First-principles data

Compound	Symmetry	Method	Result
SrNi2As2	I4/mmm	r2SCAN	ρ 6.46 g/cm^3; cohesive energy 4.10 eV per atom; density of states at the Fermi level 0.63 per eV per atom
monoclinic CaAlSiN₃ (CASN)	Cc	an estimate of Eu²⁺'s light (r²SCAN+U ΔSCF and a learned potential's force constants)	estimated energy difference between the Eu(II) absorption and emission maxima 0.27 eV; estimated FWHM of the Eu²⁺ emission band at 300 K 220 meV